LuO(OH) in Pnma was studied in PBEsol, where its theoretical smallest valence-to-conduction band separation at the same k-point equals 3.72 eV. La2Se3 in Pnma was studied in HSE06, where its theoretical smallest valence-to-conduction band separation at the same k-point equals 1.15 eV, its density equals 6.06 g/cc and its energy relative to competing phases equals -95 meV per atom. Experimentally, La2Se3 (I-43d) has a band gap of 2.3 eV and a density of 6.32 g/cm³. Within HSE06, LuHf2TaO8 in Fmm2 is found to have a theoretical smallest valence-to-conduction band separation at the same k-point of 5.92 eV. Within r2SCAN+U, CuCo₂F₆ in C2/m, no. 12 is found to have a theoretical smallest valence-to-conduction band separation at the same k-point of 1.03 eV. Within r2SCAN+U, CoF₃ in C222₁, no. 20 is found to have a theoretical smallest valence-to-conduction band separation at the same k-point of 2.25 eV. Within HSE06, Tl₄GeTe₃ in Cc, no. 9 is found to have a theoretical smallest valence-to-conduction band separation at the same k-point of 0.74 eV and a theoretical energy gap including spin-orbit interaction of 0.39 eV. Within r2SCAN+U, Ba2CoRuO6 in P63mc is found to have a theoretical smallest valence-to-conduction band separation at the same k-point of 1.36 eV. CsLiMoO4 in F-43m was studied in r2SCANh, where its theoretical smallest valence-to-conduction band separation at the same k-point equals 6.00 eV, its density equals 3.36 g/cc and its energy relative to competing phases equals 6 meV per atom. In the lab, CsLiMoO4 (F-43m) shows an optical gap of 4.2 eV (single crystal, optical absorption edge).